Calculated properties

zinc-blende InSb | r2SCAN | unit-cell edge length a: 6.558 Å; vs expt.: a = 6.46 Å
rock-salt SrSe | vdW-DF3-opt2 | unit-cell edge length a: 6.228 Å; vs expt.: a = 6.24 Å (NaCl type)
HfGeO4 (I41/a) | r²SCAN+rVV10 | unit-cell edge length a: 4.845 Å | c lattice constant: 10.483 Å; vs expt.: a = 4.85, c = 10.5 Å (scheelite)
fluorite CdF2 | r²SCAN+D3 | unit-cell edge length a: 5.373 Å; vs expt.: a = 5.41 Å (CaF2 type)
ThSi2-type BaGe2 (I41/amd) | PBE+D3 | unit-cell edge length a: 4.742 Å | c lattice constant: 14.688 Å; vs expt.: a = 4.755, c = 14.731 Å (diffraction)
GdRh2Si2 (#139) | vdW-DF2 | unit-cell edge length a: 4.186 Å | c lattice constant: 10.199 Å; vs expt.: a = 4.042, c = 9.986 Å (ThCr2Si2-type tetragonal, powder X-ray diffraction)
TlPbI3 (#63) | AM05 | unit-cell edge length a: 4.618 Å | unit-cell edge length b: 15.224 Å | c lattice constant: 11.802 Å; vs expt.: a = 4.625, b = 14.885, c = 11.857 Å (diffraction, on the paper's own axes)
LaCuOTe (P4/nmm) | rVV10 | unit-cell edge length a: 4.218 Å | c lattice constant: 9.488 Å; vs expt.: a = 4.181, c = 9.342 Å (Rietveld refinement of powder diffraction)
benitoite (BaTiSi3O9) | PBE | unit-cell edge length a: 6.710 Å | c lattice constant: 9.883 Å; vs expt.: a = 6.61, c = 9.72 Å (benitoite)
Y3Fe5O12 (Ia-3d) | RPBE | unit-cell edge length a: 12.547 Å; vs expt.: a = 12.376 Å
TmFeO3 (#62) | HSE06 | unit-cell edge length a: 5.541 Å | unit-cell edge length b: 7.566 Å | c lattice constant: 5.205 Å; vs expt.: a = 5.576, b = 7.584, c = 5.251 Å (diffraction, on the paper's own axes)
α-ThSi2-type LaSi2 | PBE | unit-cell edge length a: 4.334 Å | c lattice constant: 13.910 Å; vs expt.: a = 4.272, c = 13.72 Å (ThSi2 type)